Computed values

According to PBEsol, hcp Co (space group P63/mmc) has a DOS near E_F (about ±0.2 eV) of 0.846 states/eV per atom, a degree of spin polarisation around E_F of -61.84 % and a maximum atom-resolved spin moment of 1.630 μB. As measured, Co (P63/mmc) has an ordered moment of 1.72 μB (for Co, 0 K, neutron diffraction). At the r2SCAN level, rhombohedral Cl₆CsIn₂K (space group R3, No. 146) shows a theoretical density of 3.151 g cm⁻³, an average nearest-neighbour interatomic distance of 2.754 Å, an a-axis lattice constant of 7.887 Å, a cell length c of 18.03 Å, an average nearest-neighbor distance around K (CN = 6) of 3.291 Å and an average nearest-neighbor distance around Cs (CN = 6) of 3.604 Å. At the PET-OMAD-S (machine-learned potential) level, tetragonal LaO₄V (space group I4₁/a, No. 88) (started as I41/a) shows a min. optical phonon freq. at Γ (imag. as negative) of 49.51 1/cm. At the r2SCAN level, ScHf5 (space group P-62m) shows an a-axis lattice constant of 5.567 Å, a cell length c of 5.038 Å, a theoretical density of 11.51 g cm⁻³ and an average nearest-neighbour interatomic distance of 3.124 Å. According to MACE-MPA-0 (machine-learned potential), orthorhombic As₃SSc₄ (space group Cmmm, No. 65) (on the lattice of Sc4As3Se) (remark: without LO-TO splitting) has a maximum zone-center phonon frequency (no LO-TO splitting) of 251 1/cm. At the PET-MAD-S 1.6 (machine-learned potential) level, tetragonal Cd₂MgTe₅Zn₂ (space group I4̄m2, No. 119) shows an E_f of -0.68 eV per atom. According to HSE06, wurtzite CdTe (space group P63mc) has a computed band-gap energy of 1.54 eV. As measured, CdTe (P63mc) has a band gap of 1.47 eV (film, UV-Vis absorption). According to r2SCAN, hexagonal AlBa₃N₃ (space group P6₃/m, No. 176) has a V/N of 23.2 Å³ per atom. According to OFR2, orthorhombic CuO₃Sr₂ (space group Immm, No. 71) has a DOS near E_F (about ±0.4 eV) of 0.123 states/eV per atom. At the PBEsol level, monoclinic GaInSe₃ (space group Cc, No. 9) (remark: doubtful) shows a static dielectric constant of 12.8. According to TM, monoclinic ordered Mg₀.₇₅Hg₀.₂₅Te (space group Pm, No. 6) has a m_e* of 0.15 m_e. At the PBEsol level, tetragonal AuIn₄PtSc₆ (space group I4/mmm, No. 139) shows a DOS near E_F (about ±0.4 eV) of 0.772 states/eV per atom. At the PBEsol level, orthorhombic F₂TeTh (space group Pmmn, No. 59) (-2.4% uniaxial strain along [001]) shows a min. optical phonon freq. at Γ (imag. as negative) of 65.40 1/cm. According to LDA, monoclinic C₃N₆Y₂ (space group C2/m, No. 12) has a computed band-gap energy of 2.32 eV. At the r2SCAN+SOC level, orthorhombic BaIn₂ (space group Imma, No. 74) shows a DOS near E_F (about ±0.2 eV) of 0.192 states/eV per atom. At the TM level, monoclinic AsAuS (space group Cm, No. 8) (remark: doubtful) shows a DOS near E_F (about ±0.2 eV) of 0.411 states/eV per atom. According to PBEsol, cubic IrMgMnZr (space group F4̄3m, No. 216) has a V/N of 16.3 Å³ per atom. At the PET-MAD-S 1.6 (machine-learned potential) level, trigonal Cd₂HgMg₃Te₆ (space group P3m1, No. 156) shows a V/N of 34.5 Å³ per atom. According to OFR2, YMn2Ga2C (space group P4/mmm) (remark: doubtful: it includes the strain energy of another functional's geometry) has an E_f of -0.43 eV per atom. At the PBEsol level, monoclinic Br₂ClHRb₄ (space group P2/m, No. 10) shows an E_f of -1.46 eV per atom. At the PBEsol level, hexagonal Ag₃LaNi₂ (space group P6/mmm, No. 191) shows an elastic stiffness constant C33 of 196.6 GPa, an elastic stiffness constant C44 of 47.54 GPa, an isotropically averaged Drude plasma energy of 3.505 eV, a ħω_p,ab of 3.191 eV, a bare c-axis plasma frequency ω_p,c of 4.060 eV and a direction-averaged ρλ of 21.53 10⁻¹⁶ Ω m². At the LDA (VWN) level, φ-AgIn₂ (space group I4/mcm, No. 140) shows a DOS near E_F (about ±0.2 eV) of 0.405 states/eV per atom. At the r2SCAN level, CaCoAgGe2 (space group F222) (remark: doubtful) shows a V/N of 18.6 Å³ per atom. According to optB88-vdW, tetragonal Cu₈Ge (space group I4/mmm, No. 139) has a DOS near E_F (about ±0.4 eV) of 0.288 states/eV per atom.